Simulation summary

crystal; space group; system; functional; remark; result; experiment
V3TeSe5; Cm; on the lattice of Ta3TeSe5; r2SCAN+D3(BJ); doubtful; density of states within about 0.2 eV of the Fermi energy 0.437 states/eV per atom; -
Ga2Al3PAs4; Imm2; -; WC; -; atomic volume 22.8 Å³/atom; -
fcc Ar; -; -; N12-SX; -; calculated energy gap 10.14 eV; band gap 14.16 eV (limit of the j=3/2 exciton series)
BaOsF6; R-3m, no. 166; -; hybrid DFT (HSE06); -; net magnetization 0.25 μ_B/atom; -